DFT results

compound & symmetry & measured & method & remark & volume [Å³/atom] \\
\hline
Ti2Ga & P63/mmc & volume 16.15 Å³/atom (diffraction) & vdW-DF-cx & - & 16 \\
Pt3Tm & Pm-3m & volume 16.48 Å³/atom (diffraction) & RPBE & - & 17 \\
YVO4 & I41/amd & volume 13.28 Å³/atom (diffraction) & DFT (r2SCAN) & - & 13 \\
α-IrV & - & volume 13.67 Å³/atom (diffraction) & B3LYP & - & 14 \\
CoSb3 & Im-3 & volume 23.05 Å³/atom (diffraction) & optB86b-vdW & - & 23 \\
SmRh2 & Fd-3m & volume 17.61 Å³/atom (diffraction) & MACE-MPA-0 (a learned potential that was trained on PBE), at its own relaxed structure and not DFT's & - & 19 \\
Na2SO3 & P-3 & volume 13.10 Å³/atom (diffraction) & B3LYP & - & 14 \\
matlockite-type BrFPb & - & volume 22.10 Å³/atom (diffraction) & RPBE & it relaxed far from the starting structure & 30 \\
C2NiY & Amm2 & - & rev-vdW-DF2 & - & 12 \\
B4O7Sr & Pmn21 & volume 8.37 Å³/atom (diffraction) & vdW-DF2 & - & 9 \\
B1 AsDy & - & volume 24.14 Å³/atom (diffraction) & BLYP & - & 26 \\
orthorhombic F3Y & - & volume 11.96 Å³/atom (diffraction) & DFT (LDA) & - & 11 \\
CsSmCdSe3 & Cmcm & volume 31.66 Å³/atom (153 K, diffraction) & revPBE+D3 & - & 32 \\
orthorhombic perovskite HfO3Sr & Pnma & - & BEEF-vdW & - & 14 \\
CoP2 & P21/c & - & DFT (LDA) & - & 12 \\
I5LaO16V & P21/c & volume 15.52 Å³/atom (293 K, diffraction) & MS2 & - & 15 \\